Calculations on trigonal W5Ti (space group P-3m1, No. 164) with LAK yield a V/N of 16.4 Å3/atom. Calculations on monoclinic Cu2MgGeTe3Se (space group Cm, No. 8) with PET-OMat-S (machine-learned potential) yield a min. optical phonon freq. at Γ (imag. as negative) of 46.04 cm⁻¹. Calculations on hexagonal trimagnesium dinitride (Mg3N2) (space group P6_3/mmc, No. 194) ((0001) in-plane biaxial strain of +1%) with GGA-PBEsol (remark: doubtful) yield a c-axis κ_lat at room temperature of 12.64 W/(m·K). With PBEsol on HSE06 bands+SOC, we obtain for delafossite silver indium oxide a direction-averaged μe at room temperature of 317.1 cm²/(V s), a basal-plane component of the electron mobility tensor at room temperature of 283.3 cm²/(V s), a mobility of electrons parallel to the c axis at room temperature of 384.6 cm²/(V s), a μn (∥ strain plane, avg., 300 K) of 334.0 cm²/(V s), a mobility of electrons along the normal to the strained plane at room temperature of 283.3 cm²/(V s) and a 300 K hole mobility μp, avg. over crystal directions of 16.57 cm²/(V s). Measurements on AgInO2 (delafossite, R-3m) find an electron mobility of 1.4 cm²/(V s) (film, 3.3e+20 carriers per cm³, 298 K, Hall mobility, n-type, Sn doped) and an electron mobility of 1.4 cm²/(V s) (film, 3.3e+20 carriers per cm³, 298 K, Hall mobility, Sn-doped, degenerate n-type). Calculations on hexagonal BaHSI (space group P6_3mc, No. 186) with WC yield a min. optical phonon freq. at Γ (imag. as negative) of 27.48 cm⁻¹. With GGA-PBEsol, we obtain for hexagonal Cu6CdSi (space group P-6m2, No. 187) (remark: without LO-TO splitting) a highest optical phonon frequency at Γ of 257 cm⁻¹. Calculations on SrAg2S2 (space group I41/amd) (-2% uniaxial strain along [110]) with PET-OMat-S (machine-learned potential) yield a min. optical phonon freq. at Γ (imag. as negative) of 23.50 cm⁻¹. Calculations on orthorhombic digallium pentatelluride (Ga2Te5) (space group Cmc2_1, No. 36) with LDA (remark: doubtful) yield a harmonic mean of the directional hole effective masses of 0.750 m₀. Calculations on B2 ruthenium monosilicide with GGA-PBEsol yield a density of states within about 0.2 eV of the Fermi energy of 0.113 states/eV per atom. Calculations on tetragonal GaInYLa (space group P4mm, No. 99) with GGA-PBEsol (remark: without LO-TO splitting) yield a highest optical phonon frequency at Γ of 147 cm⁻¹. With r²SCAN, we obtain for orthorhombic chromium monoboride (CrB) (space group Cmcm, No. 63) (shear strain of +1.2% between the [100] and [010] directions) (remark: without LO-TO splitting) a highest optical phonon frequency at Γ of 835 cm⁻¹. With PET-OMAD-S (machine-learned potential), we obtain for tetragonal Au5AgPt2 (space group I4/mmm, No. 139) (-1% strain applied along the [110] axis) (remark: without LO-TO splitting) a highest optical phonon frequency at Γ of 177 cm⁻¹. Calculations on Al3P2As (space group P3m1) (-0.75% uniaxial strain along [1-100]) with r2SCANh yield a theoretical E_gap of 2.09 eV. Calculations on CdI2-type hafnium disulphide (-4.5% strain applied along the [11-20] axis) with HSE06+D3(BJ) yield a theoretical E_gap of 1.35 eV. Experimentally, unstrained HfS2 (CdI2-type layered hexagonal, P-3m1) has a band gap of 2.01 eV (single crystal, 300 K, optical absorption). Calculations on orthorhombic ZnCa2O3 (space group Pnma, No. 62) with r²SCAN (remark: doubtful) yield a harmonic mean of the directional hole effective masses of 3.672 m₀. Calculations on rhombohedral Au3Sr2Si (space group R-3m, No. 166) with HSE yield a density of states within about 0.2 eV of the Fermi energy of 0.345 states/eV per atom.